Calculated properties

| Compound | Symmetry | System | Method | Remark | Theoretical band gap [eV] | measured |
|---|---|---|---|---|---|---|
| orthorhombic TaVGa2 | Amm2, #38 | - | rev-vdW-DF2 | - | 0.00 | - |
| cubic WPdNi4 | F-43m, #216 | - | mBEEF | - | 0.00 | - |
| orthorhombic SrYAgTe3 | Cmcm, #63 | - | r²SCAN | - | 1.16 | - |
| tetragonal Ag2CuGeS4 | I-4, #82 | - | r²SCAN | - | 0.00 | - |
| rhombohedral Mg3N2 | R-3c, #167 | at 16 GPa | MS2 | - | 2.08 | Mg3N2 (anti-bixbyite, Ia-3) at ambient pressure: band gap = 2.8 eV |
| orthorhombic CdHg3STe3 | Amm2, #38 | -0.8% biaxial strain in the (001) plane | HISS | - | 0.48 | - |
| tetragonal CsRbPdCuCl6 | I-4m2, #119 | - | r²SCAN | - | 0.00 | - |
| orthorhombic Nb3Au | Cmmm, #65 | - | HSE | - | 0.00 | Nb3Au (phase not stated): band gap = 0 eV (a metal, no gap) |
| Au2GaAlO4 | Pmma | - | SG4 | - | 0.27 | - |
| monoclinic ordered WSi0.5Ge1.5 | C2, #5 | on the lattice of Ti2SiGe3 | HSE | - | 0.00 | - |
| Ca2LaNbO6 | C2/m | - | HSE | - | 4.47 | - |
| trigonal ZrSnS2Te2 | P3m1, #156 | - | HSE06+D3(BJ) | - | 0.00 | - |
| zinc-blende MgSe | F-43m, #216 | - | MVS | - | 4.03 | band gap = 4.0 eV (zincblende) |
| tetragonal Cu5SnSb | P4/mmm, #123 | - | HSE | doubtful: it relaxed to a cell whose proportions differ from the given one's by over 8% | 0.00 | - |
| tetragonal BeZnSe2 | P-4m2, #115 | - | B1WC | - | 3.36 | - |
| orthorhombic HfGeO4 | Cmmm, #65 | +3% biaxial strain in the (001) plane | HSE | - | 3.26 | - |
| hexagonal WAl | P63/mmc, #194 | - | WC | - | 0.00 | - |
| monoclinic Sr2GaTaO6 | C2/m, #12 | - | AM05 | - | 4.08 | - |
| orthorhombic RbAgNa2SeS | Imm2, #44 | - | r²SCAN | - | 1.04 | - |
| monteponite (CdO) | - | +2.4% biaxial strain in the (001) plane, other dimensions held | HSE | doubtful | 0.74 | unstrained CdO (Fm-3m): optical gap = 2.1 eV (mostly optical values, may exceed electronic gap) |
| monoclinic NaGaAs | C2/m, #12 | -2% biaxial strain in the (001) plane | B3LYP | - | 1.18 | - |
| tetragonal Al3NAs2 | I-4m2, #119 | - | GW (G₀W₀@HSE06) | - | 1.35 | - |
| tetradymite-type Sb2SeTe2 | - | +6.75% shear strain between [1-100] and [0001] | HSE06+D3(BJ) | doubtful: the gap is so narrow that the bands may be crossed or inverted | 0.03 | unstrained Sb2SeTe2 (R-3m): band gap = 0.34 eV (296 K, optical transmission) |
| rhombohedral Cs2RbSbF6 | R3, #146 | - | GGA-PBEsol | - | 4.37 | - |
| tetragonal Ga2Se3 | I41md, #109 | +2.4% biaxial strain in the (001) plane | HSE | - | 2.71 | unstrained Ga2Se3 (β, Cc): band gap = 2.04 eV (77 K, indirect, electroabsorption) |
| hexagonal V2CPb | P63/mmc, #194 | - | HSE | - | 0.00 | - |
| orthorhombic HfSeH2 | Pmn21, #31 | - | TPSS | - | 0.44 | - |
| rhombohedral ordered K0.2Na0.8F | R-3m, #166 | - | GGA-PBEsol | - | 6.10 | - |
| rhombohedral CdGa4P4Se | R3m, #160 | -1% uniaxial strain along [0001] | optB88-vdW | - | 1.14 | - |
| Pd2NiGe4 | R-3m | - | HSE | - | 0.00 | - |
| ilmenite-type MgSnO3 | R-3, #148 | - | CAM-B3LYP | - | 7.57 | MgSnO3 (phase not stated): optical gap = 3.38 eV (film, direct allowed, spray-deposited from 1:1 Mg:Sn solution, annealed at 500 C, Tauc plot) |
| triclinic Cs3RbAs4H4 | P1, #1 | - | DD-RSH-CAM+SOC | - | 1.82 | - |